Simulation summary

We ran r²SCAN on Ag3PO4 (space group P-43m) and found that its lowest photon energy hν with α ≥ 10 μm⁻¹ is 4.004 eV, its 589 nm reflectivity is 11.98 %, its refractive index at 589 nm is 2.034, its extinction coefficient κ (λ = 589 nm) is 0.195, its refractive index at 193 nm is 1.883 and its extinction coefficient κ (λ = 193 nm) is 0.681. As measured, Ag3PO4 (P-43n) has a refractive index of 1.975 (powder, at 589 nm, grain immersion in index oils).
We ran r²SCAN on BiInCsH (space group P3m1) (+1% biaxial strain in the (0001) plane) and found that its lowest photon energy hν with α ≥ 10 μm⁻¹ is 1.545 eV, its 589 nm reflectivity is 31.21 %, its refractive index at 589 nm is 3.345, its extinction coefficient κ (λ = 589 nm) is 0.755, its refractive index at 193 nm is 0.811 and its extinction coefficient κ (λ = 193 nm) is 1.678.